As measured, C (Fd-3m) has a volume of 5.67 Å³/atom (303 K, diffraction). We ran DFT-PBEsol on diamond (C) and found that its cell volume per atom is 5.6 Å^3/atom. When NTaTe (P4/nmm, no. 129) (on the lattice of UNTe) is calculated with r2SCAN+D3(BJ), the electronic density of states near the Fermi level (within about 0.2 eV) is 0.319 states/eV per atom. When Mo4W3 (Fmm2, no. 42) (+0.8% uniaxial strain along [001]) is calculated with DFT-PBEsol, the electronic density of states near the Fermi level (within about 0.2 eV) is 0.580 states/eV per atom, the E_strain is 0.986 meV per atom and the σ (uniaxial, tension positive) is 2.716 GPa. We ran HSEsol on Al3Co3Cu (R3m, no. 160) (+3% uniaxial strain along [0001]) and found that its electronic density of states near the Fermi level (within about 0.2 eV) is 0.350 states/eV per atom, its spin polarisation of the electronic states near the Fermi level is -32.01 % and its largest local spin magnetic moment μ_spin is 2.124 μB.